First-principles data

[r²SCAN+rVV10] Y5As4Te (Immm): incompressibility = 81 GPa
[HSE06] columbite-type ZnV₂O₆: computed band gap Eg = 3.51 eV [experiment: ZnV2O6 (C2/m): band gap = 2.09 eV (powder, diffuse reflectance)]
[r²SCAN+U] InCr(BO₃)₂ (#148): incompressibility = 193 GPa
[r²SCAN] lithium copper nickel oxide Li₅Cu₂Ni₃O₁₀ (#2): heat of formation = -1.42 eV/atom
[HSE06] thallium manganese tin telluride Tl₂MnSnTe₄ (#121): computed band gap Eg = 0.91 eV
[HSE06] SrHfGeO₅ (#15): computed band gap Eg = 5.49 eV
[r²SCAN] tin vanadium oxide SnV₄O₁₂ (#5): D_calc = 3.41 g/cm³, signed distance to the hull of all other phases (positive above) = 38 meV atom⁻¹, crystal binding energy relative to isolated atoms = 5.63 eV/atom
[r²SCAN] CrB-type HfNi: incompressibility = 162 GPa
[G₀W₀@r²SCAN] Sc2GeS (R-3m): τe at 2 eV (G₀W₀) = 9.2 fs, inelastic mean free path (IMFP) of 2 eV electrons from G₀W₀ = 3.6 nm, inelastic mean free path (IMFP) of 5 eV electrons from G₀W₀ = 0.8 nm, G0W0 quasiparticle lifetime of holes 2 eV below the Fermi level = 3.9 fs, hole λ_inel (2 eV, G₀W₀) = 1.3 nm
[strained cells' levels (r²SCAN, without spin-orbit coupling)] YSb₃Te₆ (#11): electron deformation potential = 1.3 eV
[the Boltzmann equation for a metal (r²SCAN, scaled by Ziman's formula, with PBEsol's spin-orbit correction)] lutetium zirconium nitride Lu₂ZrN₂ (#71): electron-phonon resistivity at 77 K in the Ziman approximation = 3.69 micro-ohm cm
[r²SCAN] ScMn4Al8 (I4/mmm): largest atomic magnetic moment = 2.59 μ_B, saturation magnetization = 0.00 T, abs((N_↑ − N_↓)/(N_↑ + N_↓)) at EF = 0.00 %, energetic preference for ferromagnetism over the lowest-lying alternative ordering = -23 meV per magnetic atom